DFT results

Calculations on the (001) surface of SmTiGe in P4/nmm with r2SCAN yield a surface energy σ of 0.7 J/m^2.
With r2SCAN, we obtain for Mn9Pt2B8 in Pbam a K0 of 185 GPa.
With r2SCAN, we obtain for Ti4Nb2Re4Hg3 in I4/mmm a volume per atom of 17 Å3/atom.
With r2SCAN, we obtain for CuAg5 in P-62m a volumetric mass density of 10.17 g/cc, a formation energy with respect to competing phases of 70 meV atom⁻¹, an energy of cohesion of 2.97 eV/atom and a total density of states (TDOS) at EF of 0.28 per eV per atom.
Calculations on Pt2AgSi in Pnma (no spin) with r2SCAN yield a volume per atom of 16 Å3/atom.
Calculations on the (10-1) surface of Cs2ZrSnTe4 in P2/c (slab: large) with the study of adsorption in HSE06+D4 (starting from r2SCAN+rVV10's structures) yield a HSE06-D4 adsorption energy of H2O of -0.80 eV.
In the lab, NdVO4 (I41/amd) shows a volume of 14.39 Å³/atom (diffraction). With r2SCAN, we obtain for NdVO4 in P21/c a volume per atom of 13 Å3/atom.
Calculations on MgGe3O7 in P-1 with r2SCAN yield a volume per atom of 10 Å3/atom.
Calculations on 2H-WTe2 with r2SCAN yield a volume per atom of 27 Å3/atom.
Calculations on LiIr in P63/mmc with r2SCAN+rVV10 yield a net magnetization of 0.0 Bohr magnetons per atom.
Calculations on interstitial H in Y3Sc3Ni2 in Pmc21 with r2SCAN yield a binding energy of an extra hydrogen atom to the host lattice of 0.95 eV, a relaxation volume of one H interstitial of 2.2 Å³ and a change in total cell magnetisation on addition of one hydrogen atom of -0.74 μB.
Calculations on CaNi5Pt42 in P-3m1 with r2SCAN yield a volumetric mass density of 19.58 g/cc, a formation energy with respect to competing phases of 19 meV atom⁻¹, an energy of cohesion of 5.60 eV/atom and a total density of states (TDOS) at EF of 1.20 per eV per atom.
Calculations on ZrZn2Al in P4/mmm with PBEsol yield a volume per atom of 16 Å3/atom.
With r2SCAN+rVV10, we obtain for the (010) surface of Pt2BP7F24 in Pm a surface energy σ of 0.1 J/m^2.
Experiment gives FeB (Pnma) a density of 6.75 g/cm³. With r2SCAN, we obtain for β-FeB in Pnma a volumetric mass density of 6.81 g/cc, a formation energy with respect to competing phases of 20 meV atom⁻¹ and a total density of states (TDOS) at EF of 0.42 per eV per atom.
With r2SCAN, we obtain for Zr2O3 in P-4m2 a formation energy per atom of -3.4 eV/atom.
With r2SCAN+rVV10, we obtain for HfZrO4 in P-4m2 a K0 of 203 GPa.
Experimentally, CuAlS2 (I-42d) has a band gap of 3.46 eV (chalcopyrite). With HSE06, we obtain for chalcopyrite CuAlS2 in I-42d a calculated energy band gap of 3.1 eV.
With r2SCAN, we obtain for the (001) surface of La4O4SeS2 in Amm2 a surface energy σ of 0.9 J/m^2.
Calculations on the (110) surface of Heusler Co2TiSn with RPBE yield a RPBE molecular adsorption energy of NH3 of -0.76 eV.
Calculations on Ca2SnBr6 in R-3m with HISS yield a band gap calculated with HISS of 3.29 eV and an offset of the lowest direct gap above the band gap calculated with HISS of 0.23 eV.
Calculations on AlGe14As in R3m with r2SCAN yield a G-modulus of 51 GPa and an E of 123 GPa.
When LaTl (Pm-3m) is measured, the volume is 30.49 Å³/atom (diffraction). Calculations on CsCl-type LaTl in Pm-3m with r2SCAN+rVV10 yield a volume per atom of 31 Å3/atom.
With r2SCAN+U, we obtain for the (001) surface of NiCr2O7 in P21 (on: anion) a H adsorption energy at an anion site of -1.00 eV.
With r2SCAN, we obtain for Mo31Rh5Al4 in P4/mmm (element: Rh) a surface energy for the energetically favored orientation and termination of 2.55 J/m^2, an electron work function for the energetically most favorable surface orientation and termination of 3.66 eV and a proportion of rhodium on the lowest-energy crystal face as viewed from above of 52 %.
Calculations on NbBr3 in Pmmn with r2SCAN+rVV10 yield a calculated energy band gap of 0.5 eV.
With r2SCAN, we obtain for the (310) surface of RbKTa2Te2O12 in C2221 (remark: perhaps lowered by a distortion) a surface energy σ of 1.2 J/m^2.
Calculations on LiSr10Au3O15 in Cm with r2SCAN+rVV10 yield a K0 of 90 GPa.
With r2SCAN, we obtain for Zr4N5 in C2/m a volumetric mass density of 6.07 g/cc, a formation energy with respect to competing phases of -5 meV atom⁻¹, an energy of cohesion of 7.02 eV/atom and a total density of states (TDOS) at EF of 0.22 per eV per atom.
Calculations on the (101) surface of La3IrO7 in Cmcm with the study of adsorption in HSE06+D4 (starting from r2SCAN's structures) yield a HSE06-D4 adsorption energy of CO of -2.23 eV.
Calculations on Ca3La2Co6 in R-3m with r2SCAN+rVV10 yield a largest site-resolved magnetic moment of 1.69 μB, a saturation magnetisation μ_0M_s of 0.00 T, an abs((N_↑ − N_↓)/(N_↑ + N_↓)) at EF of 0.00 % and a FM stabilisation energy against the most favourable competing order of -53 meV per magnetic atom.
With r2SCAN, we obtain for the (210) surface of Mg3CdS4 in P-43m a surface energy σ of 0.8 J/m^2.